Task: estimate the PET-OMAD-S (machine-learned potential) result for B4Sb3P in P-43m (remark: without LO-TO splitting).
Answer: highest zone-center phonon 662 cm-1

Task: estimate the PBE+D3(BJ) result for SbGaSe2Te in R3m.
Answer: volume 25.7 Å³/atom

Q: What does r2SCAN+D3(BJ)-ATM+SOC give for sphalerite zinc telluride?
A: The volume is 28.2 Å³/atom.
When it is measured, the volume is 28.22 Å³/atom (diffraction).

Task: estimate the PBE0 result for ordered Sc0.5In0.25Al0.25N in I-4m2 ((100) biaxial strain, ε = +1.6%).
Answer: computed band gap 3.31 eV